First-principles data

| crystal | space group | case | functional | result | expt. |
|---|---|---|---|---|---|
| NbTe | P63/mmc, #194 | - | r2SCAN | lowest optical phonon at the zone centre (negative if imaginary) 122.0 cm⁻¹ | - |
| In | I4/mmm, #139 | - | PBEsol | volume 25.5 Å³/atom | volume = 26.02 Å³/atom (diffraction) |
| WC-type MoP | - | [11-20], [1-100] shear strain component = +2.25% | MACE-MPA-0 (machine-learned potential) | energy relative to the unstrained cell 3.077 meV/atom; shear stress 3.078 GPa | - |
| Cs4TlBr5 | I4 | -0.5% biaxial strain in the (001) plane | HLE16 | mean electronic relative permittivity 2.271; long-wavelength refractive index (mean over directions) 1.507; birefringence (extraordinary less ordinary index) -0.010 | - |
| TaAg2In | F-43m, #216 | - | PBEsol | lowest optical phonon at the zone centre (negative if imaginary) 103.6 cm⁻¹; electrons' mean free path at 300 K 5.729 nm | - |
| CrB-type CaSi | - | -1% strain applied along the [100] axis | r2SCAN | phonon-limited resistivity at 300 K 34.3 μΩ cm | unstrained CaSi (Cmcm): resistivity = 282 μΩ cm (polycrystal, 273 K) |
| CsRbSbF5 | Amm2, #38 | - | DSH | computed band gap 8.56 eV | - |
| Zn2Hg2SeS3 | P1 | - | r2SCAN+rVV10 | formation energy -0.52 eV/atom | - |
| CaInGeH | P3m1, #156 | - | HSE06 | formation energy -0.34 eV/atom | - |
| CoPdNi4 | P3m1, #156 | +1.2% strain applied along the [11-20] axis | SCAN+rVV10 | net magnetic moment 0.85 μB/atom | - |
| AgGaGeS4 | I-4 | - | AM05 | volume 22.4 Å³/atom | - |
| CdGa2Se2 | R-3m | - | PBEsol | formation energy -0.30 eV/atom | - |